PS (C2/c): calculated and measured properties

### Density
| source | value | notes |
|---|---|---|
| HSE06+D3 | 2.109 g/cm³ | calculated |
| measured | 2.26 g/cm³ | α |

### Volume
| source | value | notes |
|---|---|---|
| HSE06+D3 | 24.82 Å³/atom | calculated |
| LDA | 20.6 Å³/atom | calculated |
| rVV10 | 23.38 Å³/atom | calculated |
| vdW-DF-C09 | 21.09 Å³/atom | calculated |
| r²SCAN+D3(BJ) | 23.06 Å³/atom | calculated |
| measured | 23.57 Å³/atom | diffraction |